Q: What does B3LYP give for AgInTe2 (I-42d) (on the r2SCAN+rVV10 structure)?
A: The calculated band gap is 1.2 eV.
In experiments on AgInTe2 (I-42d), the band gap is 1.04 eV.

Q: What does DFT-PBEsol give for spinel magnesium chromite?
A: The volume is 10 Å³/atom.
In experiments on it, the volume is 10.32 Å³/atom (293 K, diffraction).

Task: estimate the hybrid DFT (HSE06) result for delafossite copper gallium oxide (R-3m, #166).
Answer: calculated least direct gap 3.80 eV
Experimentally, CuGaO2 (Pna21) has an optical gap of 1.47 eV (at an unstated temperature, by diffuse reflectance, on a powder).

Q: What does r2SCAN+D3 give for celestine (strontium sulfate)?
A: The lattice constant a is 8.325 Å, the lattice constant b is 5.318 Å and the lattice constant c is 6.851 Å.
Experimentally, it has a = 8.354, b = 5.346, c = 6.867 Å (diffraction, on the paper's own axes).

Q: What does HSE06+D3 give for silver orthoperiodate (R-3c, #167)?
A: The calculated least direct gap is 1.24 eV.
Measurements on it find a band gap of 1.4 eV (optical).

Q: What does r2SCAN0 give for zinc-blende cadmium sulfide?
A: The calculated band gap is 3.0 eV.
As measured, CdS (F-43m) has a band gap of 2.5 eV (β, zincblende).

Q: What does optB88-vdW give for scheelite-type CaMoO4 (I41/a)?
A: The bulk modulus is 83 GPa.
As measured, CaMoO4 (I41/a) has a bulk modulus of 83 GPa.

Q: What does revTPSS give for PdK2Se10 (Pbam, #55)?
A: The volume is 30 Å³/atom.

Task: estimate the hybrid DFT (HSE06) result for cubic Laves phase Al2Sc.
Answer: formation energy -0.5 eV/atom
In the lab, Al2Sc (Fd-3m) shows a formation enthalpy of -141.6 kJ/mol (reaction calorimetry).

Task: estimate the hybrid DFT (HSE06) result for Ni3(BO3)2 (Pnnm) (on the r2SCAN structure) (remark: on the structure from r²SCAN).
Answer: electronic permittivity 3.62

Q: What does PBE0 give for ZnAl2O4 spinel (Fd-3m)?
A: The electronic permittivity is 3.13.

Q: What does DFT-PBE give for B19 PtTi (Pmma, #51)?
A: The lattice constant a is 4.633 Å, the lattice constant b is 2.775 Å and the lattice constant c is 4.880 Å.
Measurements on it find a = 4.55 Å (powder, X-ray diffraction, on the paper's own axes).

Task: estimate the revPBE+D3 result for barium nickel fluoride (Cmc2_1, #36) (remark: in its own antiferromagnetic order).
Answer: magnetic moment 0.0 μB/atom

Q: What does TASK give for HgIn2Se4 (I-4) (on the r2SCAN+rVV10 structure)?
A: The calculated band gap is 1.7 eV.
As measured, HgIn2Se4 (I-4) has a band gap of 1.45 eV.

Q: What does LAK give for Zn2MoO7Se (P2_1, #4)?
A: The formation energy is -1.7 eV/atom.

Task: estimate the PET-OMAD, harmonic, on a structure that the potential relaxed and DFT didn't result for tungsten oxytetrachloride (I4, #79) (remark: without LO-TO splitting).
Answer: highest zone-center phonon 776 cm-1

Task: estimate the r2SCAN+U result for Mn2CaO4 (Pbcm, #57).
Answer: formation energy -2.5 eV/atom

Q: What does RPBE give for LiZnPO4 (Cc)?
A: The lattice constant a is 17.731 Å, the lattice constant b is 10.027 Å, the lattice constant c is 17.635 Å and the cell angle β is 110.95 degrees.

Task: estimate the HSEsol result for DyNiSb (F-43m).
Answer: formation energy -1.1 eV/atom

Task: estimate the r2SCAN0 result for alpha-quartz-type gallium arsenate.
Answer: elastic constant C33 97.9 GPa, elastic constant C44 30.6 GPa and elastic constant C66 17.4 GPa
Measurements on it find a C33 of 103.5 GPa (single crystal, Brillouin spectroscopy), a C44 of 30.7 GPa (single crystal, Brillouin spectroscopy) and a C66 of 19.1 GPa (by Brillouin spectroscopy, on a single crystal).

Task: estimate the RPBE result for LiBaB9O15 (R-3c).
Answer: lattice constant a 11.326 Å and lattice constant c 17.376 Å
As measured, it has a = 10.964, c = 17.033 Å (293 K, diffraction).

Task: estimate the DFT-PBE result for A15 Cr3Ga (Pm-3n).
Answer: lattice constant a 4.594 Å
Experimentally, Cr3Ga (Pm-3n) has a = 4.645 Å (Cr3Si type).

Q: What does MS2 give for blue gold (In2Au)?
A: The volume is 23 Å³/atom.
Experiment gives it a volume of 22.91 Å³/atom (diffraction).

Q: What does revPBE give for manganese distannide (I4/mcm, #140)?
A: The formation energy is 0.0 eV/atom.
Measurements on it find a formation enthalpy of -27.4 kJ/mol (tetragonal, 298 K).